A freestanding sheet of tolbachite (copper(II) chloride) (1L nanosheet) was studied in PBE0, where its computed bandgap energy equals 3.28 eV.

Within GGA-PBE, the (10-10) surface of AlInO3 (P63/mmc) (11.3 Å film) is found to have an electron affinity (EA) of 4.32 eV.

C54-titanium disilicide was studied in GGA-PBEsol, where its a-axis length equals 4.757 Å, its unit-cell edge length b equals 8.176 Å, its unit-cell edge length c equals 8.505 Å, its D_calc equals 4.178 g/cm³, its average nearest-neighbor distance ⟨d_NN⟩ equals 2.523 Å and its smallest interatomic separation equals 2.516 Å. As measured, it has a = 4.8, b = 8.27, c = 8.55 Å (quoted from Rosenkranz and Frommeyer, on the paper's own axes) and a density of 4150 kg/m³ (orthorhombic).

The (110) surface of B2 CoTi (Pm-3m) (8.4 Å film) was studied in GGA-PBE, where its average nearest-neighbor distance ⟨d_NN⟩ equals 2.482 Å, its geometric slab thickness excluding atomic radii equals 6.409 Å and its smallest interatomic separation equals 2.378 Å.

A neutral Te self-interstitial in wurtzite magnesium telluride (36-atom cell, Mg-rich growth conditions) was studied in GGA-PBE, where its defect formation energy equals 3.16 eV.

A vanadium-for-Ti substitution in HfTiCl₈ (No. 3) (1-in-4 replacement) was studied in PBE+D3(BJ), where its a-axis length equals 6.066 Å, its unit-cell edge length b equals 7.306 Å, its unit-cell edge length c equals 6.239 Å, its doped-site bond distance d_avg, averaged over the 6 nearest neighbours equals 2.341 Å and its relative change in volume per atom equals -0.466 %.

Within HSEsol, a sheet of MoO3-II (P21/m) (1 layer) is found to have a computed bandgap energy of 2.87 eV. Experiment gives bulk MoO3 (Pnma) an optical gap of 3.05 eV (direct edge, optical spectra).

Within DFT-LDA, In substituting for Ge (site 2 of 2) in Ge3Si3N8 (C2) (1 in 6) is found to have an a-axis length of 9.344 Å, a unit-cell edge length b of 6.729 Å, a unit-cell edge length c of 6.570 Å, a doped-site bond distance d_avg, averaged over the 4 nearest neighbours of 2.043 Å and a relative change in volume per atom of 3.320 %.

The (110) surface of zinc-blende GaN (F-43m) (11.3 Å film) was studied in r2SCAN meta-GGA, where its electron affinity (EA) equals 4.21 eV. Experimentally, GaN (P63mc) has an electron affinity of 4.1 eV.

ScNbAlGaSb₂ (No. 8) was studied in GGA-PBEsol, where its density of states N(E) averaged over approximately E_F ± 0.4 eV equals 0.427 states/eV per atom and its mixing energy relative to ScNbGa₂Sb₂ and ScNbAl₂Sb₂ in the Amm2 structure equals 2.516 meV per atom.

Within MACE-MPA-0 (machine-learned potential), TlGa₃Al₄ (No. 166) is found to have an elastic tensor component C44 of 8.30 GPa, a frequency of the highest optical mode at Γ in the computed cell of 248.1 1/cm, a polycrystalline Poisson's ratio ν (Hill average) of 0.409, a polycrystalline longitudinal sound velocity of 3.254 km s⁻¹, an isotropic aggregate V_S of 1.277 km s⁻¹ and a Debye temperature derived from elastic moduli of 161.2 K.

Within PBE+D3(BJ), a S-for-As substitution (site 4 of 5) in Al₇P₂As₅ (No. 160) (1-in-15 replacement) (remark: doubtful) is found to have a net μ_spin per cell of 0.111 μB and a highest spin moment of any atom of 0.008 μB.

Within PET-MAD-S 1.6+D3(BJ) (machine-learned potential), CaPb3I8 (P-3m1) is found to have a bulk modulus K of 13 GPa.

Within GGA-PBEsol, a neutral Rb self-interstitial in NaCl-type rubidium bromide (32-atom cell, Br-rich growth conditions) (remark: doubtful) is found to have a defect formation energy of 5.85 eV.

Within DFT-LDA, the (010) surface of Al3AsSb2 (Imm2) (12.7 Å film) is found to have an average nearest-neighbor distance ⟨d_NN⟩ of 2.516 Å, a geometric slab thickness excluding atomic radii of 11.05 Å and a smallest interatomic separation of 2.426 Å.

Within revPBE, the (100) surface of ZrO2 (P42/nmc) (9.0 Å film) is found to have a computed bandgap energy of 2.78 eV. Experimentally, bulk ZrO2 (tetragonal, P42/nmc) has a band gap of 5.8 eV.

A neutral Bi vacancy defect (next to 4 S and 1 Te) in Bi₂Sb₂S₃Te₃ (No. 8) (30 atoms per supercell) was studied in PBE+D3(BJ) (remark: doubtful), where its net μ_spin per cell equals 0.022 μB and its highest spin moment of any atom equals 0.002 μB.

Within AM05, a neutral O vacancy defect (5-fold site) in BaSrTi₂O₆ (BST50) (No. 160) (30-atom supercell, elemental reference states) (remark: doubtful: it includes the strain energy of another functional's geometry) is found to have a defect formation energy of 5.29 eV.

The (11-20) surface of CdZnSe2 (P3m1) (8.2 Å film) was studied in HSE06@PBE, where its computed minimum vertical band gap equals 2.608 eV. Measurements on bulk CdZnSe2 (alloy, F-43m) find a band gap of 2.1 eV (experimental value quoted from Adachi's 2009 compilation).

the CaF2-type cobalt disilicide (110) surface (7.5 Å thick layer) was studied in GGA-PBE, where its density of states N(E) averaged over approximately E_F ± 0.2 eV equals 0.641 states/eV per atom.

GeSb₂Se₂Te₂ (No. 160) was studied in r2SCAN meta-GGA (remark: doubtful: it includes the strain energy of another functional's geometry), where its ΔE_f equals -0.13 eV per atom.

Within GGA-PBEsol, ilmenite-type ZnTiO3 (R-3) is found to have a computed bandgap energy of 3.08 eV. In experiments on it, the band gap is 3.1 eV.

Within revPBE, a neutral Te-on-Pb antisite (next to 2 Se and 4 Te) in Pb₂Sn₄Se₃Te₃ (No. 10) (24-atom supercell, elemental reference states) (remark: doubtful: it includes the strain energy of another functional's geometry) is found to have a defect formation energy of 1.50 eV.

The (112̄0) surface of LaYO₃ (lanthanum yttrium oxide) (No. 164) (7.5 Å thick layer) was studied in LAK, where its electron affinity (EA) equals 1.24 eV.